First-principles data

Calculations on a two-dimensional crystal of GeCrTe3 with r²SCAN yield an EA of 4.5 eV. Calculations on the (110) face of rock salt KF (3.8 Å thin film) with HSE06@PBE yield an EA of 0.8 eV. Calculations on a sheet of Bi2S2Se with PBEsol+D3(BJ) (remark: doubtful) yield an EA of 4.9 eV. Calculations on the (001) face of B-Ta2O5 (5.4 Å thin film) with GGA-PBEsol yield an EA of 4.9 eV. Experiment gives Ta2O5 (phase not stated) an electron affinity of 3.3 eV. With HSE, we obtain for the (100) face of ordered K0.8Na0.2Cl (C2/m) (12.8 Å thin film) an EA of 1.1 eV. With r²SCAN, we obtain for the (11-20) face of ordered Mg0.5Zn0.5O (P3m1) (8.2 Å thin film) an EA of 3.2 eV. With GGA-PBE, we obtain for the (11-20) face of PbSnSSe (R3m) (8.5 Å thin film) an EA of 3.5 eV. With GGA-PBEsol, we obtain for the (010) face of ordered Ga0.5Al0.5As (Cm) (6.0 Å thin film) an EA of 4.5 eV. Calculations on a two-dimensional crystal of WSSe (R3m) (1-layer) with r2SCAN+rVV10 (remark: doubtful) yield an EA of 4.0 eV. Calculations on the (10-10) face of wurtzite GaN (13.8 Å thin film) with HSE06@PBE yield an EA of 3.7 eV. Experiment gives it an electron affinity of 4.06 eV ((10-10) face, scanning tunnelling spectroscopy in vacuum). With DFT-LDA, we obtain for the (11-20) face of CdHgSSe (R3m) (6.5 Å thin film) an EA of 4.8 eV. Calculations on the (001) face of KSbS2 (C2/c) (11.9 Å thin film) with GGA-PBE yield an EA of 3.3 eV. Calculations on the (0001) face of A-type Sc2O3 (5.6 Å thin film) with GGA-PBE yield an EA of 3.1 eV. With PW91, we obtain for a two-dimensional crystal of α-PbO (P4/nmm) (3-layer) an EA of 2.5 eV. With HSE06@PBE, we obtain for the (110) surface of thortveitite-type Mg2As2O7 (C2/m) (15.5 Å film) an EA of 4.0 eV. Calculations on the (11-20) surface of Ga3P2As (P3m1) (5.8 Å film) with HSE06@PBE yield an EA of 4.7 eV. With GGA-PBEsol, we obtain for a two-dimensional crystal of ordered MoS1.5Te0.5 (remark: doubtful) an EA of 4.6 eV. With GGA-PBE, we obtain for the (0001) face of corundum-type Ga2O3 (9.0 Å thin film) an EA of 3.9 eV. Measurements on Ga2O3 (C2/m) find an electron affinity of 4 eV. Calculations on a sheet of alpha-GeSe (Pnma) (1 layer) with rev-vdW-DF2 yield an EA of 3.5 eV. In experiments on GeSe (Pnma), the electron affinity is 4.27 eV (ionisation energy less the band gap). With PBE0@PBE, we obtain for a (111) surface slab of Mg2Ge (thickness ~11 Å, Be replacing the outermost Mg atoms) an EA of 4.0 eV. With RPBE+D3, we obtain for a two-dimensional crystal of BAs an EA of 4.0 eV. Calculations on a two-dimensional crystal of rhombohedral Bi2Te3 (R-3m) (1-layer) with HSE06@PBE yield an EA of 4.2 eV. Experimentally, Bi2Te3 (R-3m) has an electron affinity of 5.2 eV. With AM05, we obtain for the (001) face of GeSi2 (C2/c) (slab thickness 16.2 Å, H-passivated) an EA of 3.6 eV. Calculations on the (010) face of cotunnite (PbCl2) (Pnma) (4.5 Å thin film) with GGA-PBE yield an EA of 4.0 eV. With DFT-LDA, we obtain for a two-dimensional crystal of GeSb2Te4 (R3m) (1-layer) (remark: doubtful) an EA of 4.3 eV. Calculations on the (11-20) face of wurtzite CdTe (13.8 Å thin film) with SCAN yield an EA of 3.8 eV. As measured, CdTe (F-43m) has an electron affinity of 4.28 eV. Calculations on a sheet of WSTe (R3m) (2 layers) with HSE (remark: doubtful) yield an EA of 2.9 eV. With GGA-PBE, we obtain for the (11-20) face of ordered Hg0.5Zn0.5Se (P3m1) (8.3 Å thin film) an EA of 4.1 eV. Calculations on a sheet of skippenite (Bi2Se2Te) (R-3m) (1 layer) with HSE06@PBE yield an EA of 4.5 eV. Calculations on the (11-20) face of Al2CS (P3m1) (6.9 Å thin film) with r²SCAN yield an EA of 3.2 eV. With GGA-PBEsol, we obtain for the (11-20) surface of ScAlCTe (R3m) (3.8 Å film) an EA of 3.7 eV. Calculations on the (110) face of galena (PbS) (8.5 Å thin film) with GGA-PBE yield an EA of 3.2 eV. Experimentally, PbS (Fm-3m) has an electron affinity of 4.6 eV (300 K).